Computed values

r²SCAN predicts that a random alloy of Zn0.875Mg0.125TiO3 (R-3) has a volume of 10.3 Å³/atom.
r²SCAN+U gives Fe2 O5 P1 (C2/c) a volume of 11.2 Å³/atom. In the lab, it shows a volume of 11.10 Å³/atom (diffraction).
r²SCAN+U predicts that double perovskite barium manganese tungstate (Fm-3m) has a volume of 13.9 Å³/atom.
r²SCAN predicts that Nb1 O4 Ti1 (Cm) has a volume of 11.2 Å³/atom.
r²SCAN predicts that GeAt4O12 (P-1) has a volume of 14.6 Å³/atom.
r²SCAN+U gives a random alloy of MgAl0.5V1.5O4 (I41/a) a volume of 10.4 Å³/atom.
r²SCAN+rVV10 gives a random alloy of Pb0.364Hg0.636Te (Cm) (remark: The cell didn't keep the structure that is given, since its atoms moved up to 2.8 Å from their sites and it was strained by 33%, so its values are those of a distorted form; The semilocal gap was 0.11 eV narrower at other k-points than at the end members' valleys, so the gap is too wide by about that) a volume of 33.8 Å³/atom.
r²SCAN predicts that a random alloy of Sc0.5Mn0.5CoSi (Pnma) has a volume of 13.3 Å³/atom.
r²SCAN gives Bi1 Ni1 Se1 (P213) a volume of 20.1 Å³/atom.
r²SCAN+rVV10 gives a random alloy of GaSe0.25Te0.75 (P63/mmc) a volume of 29.1 Å³/atom.
r²SCAN gives dimanganese nitride (Mn2N) (Cmcm) a volume of 11.0 Å³/atom.
r²SCAN gives a random alloy of Cu2ZnSn0.25Ge0.75S4 (Pmn21) a volume of 18.9 Å³/atom.
r²SCAN predicts that a random alloy of Rh0.254Ir0.746 (Fm-3m) has a volume of 14.1 Å³/atom.
r²SCAN+rVV10 predicts that HgBiSb (I4mm) has a volume of 30.3 Å³/atom.
r²SCAN+rVV10 gives Te3 V1 (Cmcm) a volume of 25.2 Å³/atom.
r²SCAN gives a random alloy of Ca0.25Sr0.75WO4 (I41/a) a volume of 14.2 Å³/atom.
r²SCAN+rVV10 predicts that VSbO2F6 (P-1) has a volume of 12.8 Å³/atom.
r²SCAN predicts that a random alloy of Zn0.875Mg0.125SiN2 (Pna21) has a volume of 10.3 Å³/atom.
r²SCAN+U predicts that quadruple perovskite YCu3Fe4O12 (Im-3) has a volume of 10.0 Å³/atom. Experiment gives it a volume of 9.76 Å³/atom (300 K, diffraction).
r²SCAN predicts that a random alloy of Al0.042Sc1.958O3 (Ia-3) has a volume of 11.8 Å³/atom.
r²SCAN predicts that C5 Y4 (Pbam) has a volume of 16.1 Å³/atom.
r²SCAN+rVV10 gives Au2 P2 Se6 (C2/m) a volume of 24.7 Å³/atom.
r²SCAN+rVV10 gives Ca1 Rh1 Sr2 (Cmcm) a volume of 34.4 Å³/atom.
r²SCAN gives Hf3 N8 Sc5 (R-3m) a volume of 11.4 Å³/atom.